Calculated properties

monoclinic Cd5 Cs4 Cu2 S8 in C2 was studied in r²SCAN, where its bulk modulus equals 24 GPa.

Within HSEsol, Pb4CuSe4I in P3m1 is found to have a theoretical direct gap Eg^dir of 0.89 eV, a ρ of 7.90 g cm⁻³ and an energy relative to competing phases of 26 meV atom⁻¹.

NdTiTaO6 in P312 was studied in r2SCANh, where its ρ equals 6.60 g cm⁻³ and its energy relative to competing phases equals 37 meV atom⁻¹.

ZrNbB2S in P3m1 was studied in r²SCAN, where its bulk modulus equals 204 GPa.

Within r²SCAN, orthorhombic Na1 Sb1 in Pnma is found to have a bulk modulus of 17 GPa.

Within r²SCAN, orthorhombic In2 S3 in Fddd is found to have a V/N of 23 Å³/atom. In experiments on In2 S3 (R-3c), the volume is 21.83 Å³/atom (diffraction).

hexagonal Al1 F3 in P6322 was studied in DD-r2SCANH, where its lowest direct band-to-band transition energy minus band gap in DD-r2SCANH equals 0.01 eV.

trigonal O9 Ta2 V4 in P-3c1 was studied in r²SCAN, where its V/N equals 11 Å³/atom.

monoclinic Fe1 La1 Mo1 O6 Sr1 in P21 was studied in r²SCAN, where its bulk modulus equals 169 GPa.

Within HSE06, orthorhombic Bi2 Cs7 Nb1 Sb2 in Pmn21 is found to have a theoretical direct gap Eg^dir of 1.30 eV.

Within r²SCAN, Si7N9 in P21/m is found to have a bulk modulus of 173 GPa.

rhombohedral Ca4 Ge1 Te5 in R-3m was studied in HSE06, where its theoretical direct gap Eg^dir equals 2.19 eV and its theoretical electronic band gap Eg with SOC included equals 1.95 eV.

tetragonal Au1 Li2 Sn2 in I41/amd was studied in r²SCAN, where its bulk modulus equals 49 GPa.

perovskite DyCoO3 was studied in r2SCAN+U, where its V/N equals 10 Å³/atom. When DyCoO3 (Pnma) is measured, the volume is 10.35 Å³/atom (diffraction).

Within r²SCAN, trigonal Co1 Cr1 O6 W1 in P312 (remark: the magnetic order is undecided) is found to have a maximum atomic magnetic moment μ_max of 2.31 μ_B, a spontaneous magnetization of 0.41 T and an energy gain of the FM state over the most stable alternative spin configuration of 1 meV per magnetic atom.

Within r²SCAN, tetragonal Pd4 S1 in P-421c is found to have a ρ of 10.20 g cm⁻³, an energy relative to competing phases of -2 meV atom⁻¹, an atomization energy per atom of 4.09 eV/atom and a density of states at the Fermi energy of 0.49 per eV per atom. Experiment gives it a density of 10.27 g/cm³ (single crystal, 298 K).

Within r2SCAN+rVV10, orthorhombic S2 Sn1 Te1 Tl2 in Cmcm is found to have an E_f of -0.4 eV/atom.

rhombohedral N4 Nb1 Sc2 Zr1 in R-3m was studied in r²SCAN, where its bulk modulus equals 251 GPa.

trigonal Al4 La1 Li1 Si4 in P-3m1 was studied in r²SCAN, where its net magnetization equals 0.0 μB per atom.

Within r²SCAN, NaCl-type ZnSe is found to have a theoretical Eg of 0.0 eV. In experiments on ZnSe (sphalerite, F-43m), the band gap is 2.58 eV (at Γ).

tetragonal N20 Ti11 in P4/mmm was studied in r²SCAN, where its G-modulus equals 91 GPa and its elastic modulus equals 232 GPa.

rhombohedral Au1 La1 O2 in R-3m was studied in r2SCANh, of the electrons alone, at long wavelengths, where its birefringence Δn equals 0.027 and its refractive index n equals 2.124.

hexagonal Ge3 In3 Li2 in P63cm was studied in GGA-PBEsol, where its bulk modulus equals 47 GPa.

Within r²SCAN, monoclinic Dy1 La1 O5 S2 Ti2 in C2/m is found to have a V/N of 16 Å³/atom.

Within r²SCAN, LaAg2O4 in C2/c is found to have a net magnetization of 0.0 μB per atom.

Within r2SCAN+rVV10, orthorhombic Al1 Na1 Te2 in Ibam is found to have a ρ of 4.42 g cm⁻³, an energy relative to competing phases of -5 meV atom⁻¹ and an atomization energy per atom of 3.28 eV/atom.

Within r²SCAN, rhombohedral Co6 Ga1 Ni9 in R-3m is found to have a ρ of 9.19 g cm⁻³, an energy relative to competing phases of 77 meV atom⁻¹, an atomization energy per atom of 4.58 eV/atom and a density of states at the Fermi energy of 1.09 per eV per atom.

Within HSE06, ZnGaAlSiN4 in I-4 is found to have a theoretical direct gap Eg^dir of 4.42 eV, a ρ of 4.85 g cm⁻³ and an energy relative to competing phases of 31 meV atom⁻¹.

trigonal Co1 H6 K2 Li1 in P-3m1 was studied in r2SCAN+rVV10, where its ρ equals 2.02 g cm⁻³, its energy relative to competing phases equals -45 meV atom⁻¹ and its atomization energy per atom equals 2.63 eV/atom.

Be6SiO8 in I-42m was studied in r²SCAN, where its E_f equals -2.9 eV/atom.

Within Boltzmann equation in r2SCAN+rVV10, tetragonal ordered BeTe0.5Se0.5 in I-42d (temperature: 300) is found to have an average lattice thermal conductivity at room temperature (r2SCAN+rVV10) of 44.4 W m⁻¹ K⁻¹, a r2SCAN BTE phonon thermal conductivity κph in the direction of poorest heat conduction at room temperature of 44.20 W m⁻¹ K⁻¹, a max/min LTC anisotropy at room temperature (DFT-r2SCAN + BTE) of 1.01, a mean relative phonon linewidth at room temperature (BTE, r2SCAN) of 0.25 % and an off-diagonal fraction κOD/κL at room temperature (BTE, r2SCAN) of 0.45 %.

triclinic Ba1 Cu1 O4 in P-1 was studied in r2SCAN+U, where its theoretical Eg equals 1.0 eV.